{"formula": "VZrCSi", "sg": "P4/mmm", "case": "on the lattice of HfZrCSi", "xc": "PBEsol", "DOS within ~0.2 eV of EF [states/eV per atom]": 0.723, "avg. Fermi velocity vF [10⁵ m/s]": 2.838, "maximum site-projected spin moment [μB]": 0.007, "spin polarization P close to the Fermi level [%]": 6.07}
{"formula": "AuLi3", "sg": "Fm-3m", "xc": "PBEsol", "DOS within ~0.2 eV of EF [states/eV per atom]": 0.332, "avg. Fermi velocity vF [10⁵ m/s]": 7.100, "isotropic shear modulus μ (Hill approximation) [GPa]": 10.93, "Young's modulus (Voigt–Reuss–Hill average) [GPa]": 29.88, "elastic tensor component C11 [GPa]": 39.77, "elastic tensor component C12 [GPa]": 36.40}
{"formula": "bcc lithium", "case": "under biaxial strain of +1.6% in the (001) plane, other dimensions fixed", "xc": "r²SCAN", "DOS within ~0.2 eV of EF [states/eV per atom]": 0.440, "avg. Fermi velocity vF [10⁵ m/s]": 9.328, "direction-averaged ωp [eV]": 6.891, "Drude ħω_p (ab-plane component) [eV]": 6.885, "Drude plasma energy ħω_p along the c axis [eV]": 6.902, "⟨ρλ⟩ (orientational average) [10⁻¹⁶ Ω m²]": 9.864, "experimental value": "unstrained Li (Im-3m): plasma energy = 6.4 eV (Drude fit to optical data), plasma energy = 6.4 eV (by fitting optical data)"}
{"formula": "Rh", "sg": "Fm-3m", "case": "at 5 GPa", "xc": "WC", "DOS within ~0.2 eV of EF [states/eV per atom]": 1.233, "avg. Fermi velocity vF [10⁵ m/s]": 6.348}
{"formula": "AlNaGe", "sg": "P4/nmm", "xc": "PBEsol", "remark": "doubtful", "DOS within ~0.2 eV of EF [states/eV per atom]": 0.149}
{"formula": "AuAg3", "sg": "Fm-3m", "case": "using the Li3Au cell parameters", "xc": "PBEsol", "DOS within ~0.2 eV of EF [states/eV per atom]": 0.244, "avg. Fermi velocity vF [10⁵ m/s]": 13.86, "elastic tensor component C11 [GPa]": 226.1, "elastic tensor component C12 [GPa]": 239.6, "elastic tensor component C44 [GPa]": 121.0}
{"formula": "hexagonal close-packed silver", "case": "relaxed from hcp", "xc": "PBEsol", "DOS within ~0.2 eV of EF [states/eV per atom]": 0.290, "avg. Fermi velocity vF [10⁵ m/s]": 12.89, "isotropic shear modulus μ (Hill approximation) [GPa]": 35.43, "Young's modulus (Voigt–Reuss–Hill average) [GPa]": 96.53, "energy relative to fcc [meV/atom]": 4.09, "ν_VRH": 0.362, "experimental value": "Ag (Fm-3m): shear modulus = 30.3 GPa (293 K, isotropic aggregate); Ag (fcc, Fm-3m): Young's modulus = 76 GPa (293 K), Poisson's ratio = 0.37 (298 K)"}
{"formula": "W2Ta", "sg": "I4/mmm", "xc": "PBEsol", "DOS within ~0.2 eV of EF [states/eV per atom]": 0.376, "avg. Fermi velocity vF [10⁵ m/s]": 8.326, "direction-averaged ωp [eV]": 6.916, "Drude ħω_p (ab-plane component) [eV]": 7.101, "Drude plasma energy ħω_p along the c axis [eV]": 6.530, "⟨ρλ⟩ (orientational average) [10⁻¹⁶ Ω m²]": 9.643}
{"formula": "rock salt scandium monosulfide", "sg": "Fm-3m", "case": "under an applied pressure of 2 GPa", "xc": "r²SCAN", "DOS within ~0.2 eV of EF [states/eV per atom]": 0.501, "avg. Fermi velocity vF [10⁵ m/s]": 7.661, "direction-averaged ωp [eV]": 6.786, "⟨ρλ⟩ (orientational average) [10⁻¹⁶ Ω m²]": 8.613}
{"formula": "Hf2Cd", "sg": "I4/mmm", "case": "on the lattice of Hf2Cu", "xc": "PBE", "DOS within ~0.2 eV of EF [states/eV per atom]": 0.741, "avg. Fermi velocity vF [10⁵ m/s]": 4.112}
{"formula": "γ-titanium aluminide", "case": "-1.5% (001) biaxial strain", "xc": "PBEsol", "DOS within ~0.2 eV of EF [states/eV per atom]": 0.898, "avg. Fermi velocity vF [10⁵ m/s]": 3.795, "direction-averaged ωp [eV]": 5.085, "Drude ħω_p (ab-plane component) [eV]": 5.256, "Drude plasma energy ħω_p along the c axis [eV]": 4.725, "⟨ρλ⟩ (orientational average) [10⁻¹⁶ Ω m²]": 8.259}
{"formula": "VN (vanadium nitride)", "sg": "P-62m", "xc": "r²SCAN", "DOS within ~0.2 eV of EF [states/eV per atom]": 0.258}
{"formula": "B2 InPd", "xc": "PBE", "DOS within ~0.2 eV of EF [states/eV per atom]": 0.380, "avg. Fermi velocity vF [10⁵ m/s]": 9.362}
{"formula": "NbWMo2", "sg": "Fm-3m", "xc": "r²SCAN", "DOS within ~0.2 eV of EF [states/eV per atom]": 0.466, "isotropic shear modulus μ (Hill approximation) [GPa]": 117.5, "Young's modulus (Voigt–Reuss–Hill average) [GPa]": 306.5, "elastic tensor component C11 [GPa]": 475.7, "elastic tensor component C12 [GPa]": 154.4, "elastic tensor component C44 [GPa]": 95.11}
{"formula": "HfF2", "sg": "I4/mmm", "xc": "r²SCAN", "DOS within ~0.2 eV of EF [states/eV per atom]": 0.518, "avg. Fermi velocity vF [10⁵ m/s]": 3.757, "direction-averaged ωp [eV]": 4.370, "Drude ħω_p (ab-plane component) [eV]": 2.854, "Drude plasma energy ħω_p along the c axis [eV]": 6.402, "⟨ρλ⟩ (orientational average) [10⁻¹⁶ Ω m²]": 11.10}
{"formula": "C54 titanium disilicide", "sg": "Fddd", "case": "[010] axis strained by +1.5%, remaining dimensions unchanged", "xc": "r²SCAN", "DOS within ~0.2 eV of EF [states/eV per atom]": 0.346, "direction-averaged ωp [eV]": 5.322, "⟨ρλ⟩ (orientational average) [10⁻¹⁶ Ω m²]": 11.94, "strain energy [meV/atom]": 3.042, "uniaxial stress σ (positive in tension) [GPa]": 4.601, "experimental value": "unstrained TiSi2 (Fddd): plasma energy = 4.2 eV (Drude fit to optical constants)"}